| formula | space group | case | experiment | method | remark | result |
|---|---|---|---|---|---|---|
| keithconnite (Pd₂₀Te₇) | - | palladium-site gold (AuPd) (site 3 of 4), 1 in 20 | - | SG4 | doubtful: it includes the strain energy of another functional's geometry | substitutional energy 0.48 eV |
| ordered Mg₀.₅Cd₀.₅O (001) surface | Pmmn | 12.8 Å film | - | r²SCAN | - | E_vac − E_CBM 4.16 eV |
| Zn₂MgSrF₈ (010) surface | Cmmm | 10.6 Å film | - | HSE06 | - | theoretical lowest direct band-gap energy E_dir 6.608 eV |
| NbAgRb₂S₄ (010) surface | Fddd | 10.1 Å film | - | GGA-PBEsol | - | E_vac − E_CBM 3.50 eV |
| ordered Zr₀.₂₅Ti₀.₇₅TaGe | Amm2 | - | - | PET-OMat-S (machine-learned potential) | - | volume 17.7 Å³ per atom |
| CdAs2 | P41212 | (001) surface, 20.6 Å film | - | r2SCAN+D3(BJ) | - | E_vac − E_CBM 3.39 eV |
| PdW₃ | Pm-3n | - | - | GGA-PBEsol | - | D(E) averaged from about 0.4 eV below to about 0.4 eV above EF 0.906 states/eV per atom; VRH shear modulus G 104.2 GPa; VRH Young's modulus 280.3 GPa; elastic stiffness c11 581.7 GPa; elastic stiffness c12 159.5 GPa; elastic stiffness c44 62.24 GPa |
| PbMoHf₂ | P4/mmm | - | - | r²SCAN | - | volume 20.3 Å³ per atom |
| rocksalt lead polonide | - | neutral oxygen interstitial (Oᵢ), 32-atom cell | - | r²SCAN | - | theoretical maximum gap around the Fermi energy 0.860 eV; theoretical highest occupied to lowest unoccupied eigenvalue gap 0.000 eV |
| BiLa₂Te | I4₁/amd | - | - | r²SCAN | - | D(E) averaged from about 0.2 eV below to about 0.2 eV above EF 0.495 states/eV per atom |
| CuCoCa₂N₂ | Pmmm | cobalt-site nickel (NiCo), 1 in 4 | - | PET-OMat-S (machine-learned potential) | - | substitutional energy -0.34 eV |
| W3Ni2N | P4132 | C substituting for N, 1 in 4 | - | r²SCAN | - | substitutional energy 0.82 eV |
| Ta₂Zn₃O₈ | C2/c | oxygen-site phosphorus (PO) (site 4 of 4), 1 in 16 | undoped Ta2Zn3O8 (C2/c): band gap = 4.5 eV (powder, UV-Vis diffuse reflectance) | HSE06 | - | theoretical maximum gap around the Fermi energy 2.107 eV; theoretical highest occupied to lowest unoccupied eigenvalue gap 2.107 eV; net spin magnetic moment per cell 1 μ_B; max. atomic spin moment ms 0.440 μ_B |
| SiSn | P3m1 | neutral Sn vacancy (site 3 of 4), 32-atom cell, Sn-rich | - | LDA | - | ΔEf 2.21 eV |
| Au₂ScMgSi₂ (11-20) surface | P-6m2 | 6.3 Å film | - | TM | doubtful: it includes the strain energy of another functional's geometry | surface energy σ 1.53 J/m2 |
| Nb₃SiN (110) surface | Cmcm | 12.5 Å film | - | r²SCAN | - | D(E) averaged from about 0.2 eV below to about 0.2 eV above EF 0.544 states/eV per atom |